DFT results

Calculations on CsPbClI$_2$ [Pmmm, no. 47] (pressure: 1 GPa) with HSE06 yield a computed minimum direct energy gap of 3.120 eV.
With PET-OMat-S (machine-learned potential), we obtain for SnWO$_5$ [Cm, no. 8] (pressure: 2.5 GPa) an average volume per atom of 13.0 Å³/atom.
With PBEsol, we obtain for Sn2GeSeTe2 [P-3m1] (-1.6% biaxial strain in the (0001) plane) a perpendicular strain ε$_⊥$ along the (0001) normal of 1.688 %.
Calculations on HfCr2N3 [I4/mmm] (on the lattice of HfTi2N3) with PBEsol yield an average distance from each atom to its closest neighbor of 2.066 Å and an avg. NN distance at the Cr site (6 neighbors) of 2.151 Å.
Calculations on NaNiF3 [Cmcm] with PBEsol yield an average volume per atom of 11.1 Å³/atom. In the lab, NaNiF3 (Cmcm) shows a volume of 11.26 Å³/atom (293 K, diffraction).
With LDA, we obtain for ordered MnSe$_{0.5}$Te$_{0.5}$ [P$\bar{6}$m2, no. 187] a net spin moment of 0.00 μB per atom.
Calculations on yttrium monoaluminate [R$\bar{3}$c, no. 167] ((0001) biaxial strain, ε = +0.75%) with r2SCAN yield an E(ε) − E(0) of 1.664 meV/atom and a direction-averaged in-plane stress σ$_{ip}$ (positive for tension) of 3.832 GPa.
With MACE-MPA-0 (machine-learned potential), we obtain for PtCo$_2$NiSi$_4$ [Pm, no. 6] a formation energy of -0.57 eV atom⁻¹.